orthorhombic antiperovskite Ca₃SiO (space group Pnma, #62), under uniaxial strain of -1.5% in the [100] direction | HSE06 | volume: 20.7 A^3/atom; vs experimental value: unstrained Ca3SiO (Pnma): volume = 20.98 Å³/atom (diffraction)
NbRh₄Al (space group F4̄3m, #216) | RPA@r2SCAN | formation energy: -0.22 eV atom⁻¹
LaVO₃ (space group Imma, #74) | HSE06 | calculated Eg: 2.46 eV; vs experimental value: LaVO3 (perovskite, Pnma): optical gap = 1.0 eV (approximate value)
ordered Ga₀.₅Al₀.₅Sb₀.₆₂₅As₀.₃₇₅ (space group P3m1, #156), -1.5% (112̄0) biaxial strain | GGA-PBEsol | volume: 26.0 A^3/atom
Sc₄ZrN₅ (space group I4/m, #87), biaxially strained by +1% in the (100) plane, cell otherwise fixed | GGA-PBEsol | DOS near EF (about ±0.2 eV): 0.145 states/eV per atom | energy relative to the unstrained structure: 3.877 meV atom⁻¹ | mean in-plane stress σ∥ (positive = tensile): 5.382 GPa
LuIn₃ (space group Pm3̄m, #221) | LDA | volume: 22.2 A^3/atom; vs experimental value: volume = 23.59 Å³/atom (diffraction)
In5Ga3Te4Se4 (space group P3m1), -1% biaxial strain in the (0001) plane | HSE06+D3 | strain component in the direction normal to (0001): 1.509 %
ordered GaSe₀.₇₅S₀.₂₅ (space group Cm, #8), +2.25% [010]/[100] shear strain | PBEsol+D3(BJ) | electron effective mass: 0.14 m₀
SnHgSe₂ (space group I4̄2d, #122) | vdW-DF3-opt2 | formation energy: -0.12 eV atom⁻¹
Cd₆Se₅Te (space group P3̄m1, #164) | r²SCAN | volume: 23.9 A^3/atom
RhCo4Ga5 (space group P4/mmm), +1% uniaxial strain along [001], other dimensions held | HSE06 | net magnetization: 0.36 Bohr magnetons per atom
rock-salt SnTe (space group Fm-3m), +1% uniaxial strain along [111] | vdW-DF-cx | energy relative to the unstrained structure: 0.315 meV atom⁻¹ | uniaxial stress (tension positive): 0.296 GPa